Computed values

According to PBEsol, tetragonal Li4Ti2SiGeO10 (P-4m2) has a mean electronic relative permittivity of 3.683, a long-wavelength refractive index (mean over directions) of 1.919 and a birefringence (extraordinary less ordinary index) of -0.073.
According to r²SCAN, Co substituting for Cu in PtCuAl3 (P3m1) (1 in 6) has a density of states within about 0.4 eV of the Fermi level of 0.189 states/eV per atom.
At the MACE-MPA-0 (machine-learned potential) level, trigonal TiTa2NbCo8 (P3m1) shows a bulk modulus of 207 GPa.
At the PBE level, tetragonal AlBN2 (P-4m2) shows a volume of 8.2 Å³/atom.
According to PBE, CoCu (P2/m) has a magnetic moment of 0.76 μB/atom.
According to rev-vdW-DF2, a neutral F vacancy in H4SnN2F2 (C2/m) (36-atom cell) (remark: doubtful: the moment doesn't fit the electron count, so bands are partly filled on this k-mesh) has a calculated widest gap near the Fermi level of 0.761 eV and a calculated gap between filled and empty levels of 0.000 eV.
According to HSE06@PBE, the (001) surface of rock-salt RbCl (Fm-3m) (16.7 Å film) has an electron affinity of 1.00 eV. As measured, RbCl (Fm-3m) has an electron affinity of 0.5 eV (film, photoelectric yield with synchrotron radiation).
At the LDA level, a sheet of Sc2Sb2SeS3Te2 (remark: doubtful) shows an electron affinity of 5.00 eV.